Calculations on Co5Pt in P-62m, hexagonal with r²SCAN yield a magnetic moment of 1.59 μB/atom. With r²SCAN, we obtain for WOs2Ir in Cmcm, orthorhombic a cell volume per atom of 14.4 A^3/atom. Calculations on Mg4HfN4 in Cmcm, orthorhombic with r2SCAN, averaged at 300 K, over all directions yield an average hole effective mass of 2.05 m_0. With r²SCAN, we obtain for CaYIr4 in P-6m2 a formation energy per atom of -0.72 eV atom⁻¹. Calculations on the (100) surface of Pd5Cu2In2 in Cmmm with r²SCAN yield a WF of 4.48 eV. Calculations on Li2CuVS4 in I-42m, tetragonal with r²SCAN yield a magnetic moment of 0.00 μB/atom. With r²SCAN, we obtain for Ba4ZrAs4 in P21/c, monoclinic a magnetic moment of 0.00 μB/atom. With r²SCAN, we obtain for the (010) facet of ZnMnS2 in Pmc21, orthorhombic an E_surf of 0.48 J/m^2. Calculations on Ba3Ir2O9 in P63/mmc with r²SCAN yield a bulk modulus B of 64 GPa. Calculations on Pd2PtCdIn2 in Pmc21, orthorhombic with r²SCAN yield a shear modulus G of 27 GPa and an E-modulus of 77 GPa. With r²SCAN, we obtain for CsAlS2 in C2/c, monoclinic a cell volume per atom of 28.3 A^3/atom. Calculations on CrB-type TaB with r²SCAN yield a cell volume per atom of 11.2 A^3/atom. Experimentally, it has a volume of 11.21 Å³/atom (diffraction). Calculations on KSrSbO3 in P213, cubic with r²SCAN yield a density of 3.90 g/cm^3, a formation energy with respect to competing phases of 80 meV atom⁻¹ and a cohesive energy E_c of 4.34 eV atom⁻¹. With Boltzmann equation in r2SCAN+U, we obtain for orthorhombic CuTa2O6 in Pmmm (temperature: 300) a r2SCAN+U average phonon linewidth-to-frequency ratio at 300 K of 2.0 % and a relative contribution of phonon coherences to the lattice thermal conductivity at 300 K (BTE, r2SCAN+U) of 6.80 %. Calculations on Mg5Al6O14 in C2/m (temperature: 300) with Boltzmann equation in r2SCAN yield an average lattice thermal conductivity at 300 K (r2SCAN) of 17.6 W/m·K, a smallest principal value of the lattice thermal conductivity tensor at 300 K from the Boltzmann transport equation with r²SCAN of 11.48 W/m·K, a lattice thermal conductivity anisotropy ratio κ_max/κ_min at 300 K (BTE, r2SCAN) of 2.31, a ⟨Γ/ω⟩ (phonon BTE, r2SCAN, 300 K) of 1.01 % and a fraction of the phonon thermal conductivity carried by interband tunneling at 300 K (r2SCAN BTE) of 5.46 %. Calculations on Ca3PbSe4 in Pm-3m, cubic (wavelength: 980, thickness: 1000, diameter: 20, bias: 1, gap: HSE06, bands: hse06) with HSE06, with r2SCAN's spin-orbit correction yield a calculated photodiode band gap of 0.30 eV. With r²SCAN, we obtain for Ni3ZnN in Pm-3m a density of 8.21 g/cm^3, a formation energy with respect to competing phases of -8 meV atom⁻¹, a cohesive energy E_c of 4.22 eV atom⁻¹ and a total DOS at the Fermi energy of 0.48 per eV per atom. With r²SCAN, we obtain for Y2Mn3Fe in R-3m, rhombohedral a shear modulus G of 35 GPa and an E-modulus of 88 GPa. Calculations on Zn12GaAl3Sb8Te10 in P21, monoclinic with r2SCAN+rVV10 yield a formation energy per atom of -0.36 eV atom⁻¹. Calculations on WRuB4 in P-6m2 with r²SCAN yield a density of 9.86 g/cm^3, a formation energy with respect to competing phases of 43 meV atom⁻¹ and a total DOS at the Fermi energy of 0.32 per eV per atom. Calculations on Ti2Cu2Be15 in R-3m, rhombohedral with r²SCAN yield a density of 3.41 g/cm^3, a formation energy with respect to competing phases of 9 meV atom⁻¹, a cohesive energy E_c of 4.11 eV atom⁻¹ and a total DOS at the Fermi energy of 0.25 per eV per atom. Calculations on TiOTe in P213, cubic with r2SCAN+U yield an ion-clamped dielectric constant of 18.55, a frequency of the softest optical mode at the Brillouin-zone center of 89 cm^-1 and a wavenumber of the highest vibrational mode at the Brillouin zone center with TO–LO splitting of 433 cm^-1. Calculations on ScSbO4 in P21/c, monoclinic with first-order quasi-harmonic phonons in HSE06 (with r2SCAN's k-mesh correction) yield a mean atomic volume at 300 K from the HSE06 hybrid functional with lattice vibrations included of 11.85 A^3/atom and a degree of cancellation of the positive part of the thermal expansion by negative-γ phonon modes at 300 K with the HSE06 hybrid functional of 1 %. Calculations on MgRu2O8 in P1, triclinic with r2SCAN with the gap of HSE06, with independent particles yield an extinction coefficient κ of the film at a wavelength of 248 nm of 0.75 and an index of refraction of the film at 248 nm of 1.99.